When B2 GaRu is calculated with r2SCAN, the energy of formation is -0.33 eV/atom. In experiments on it, the formation enthalpy is -70.8 kJ/mol (give or take 0.024, by direct synthesis calorimetry).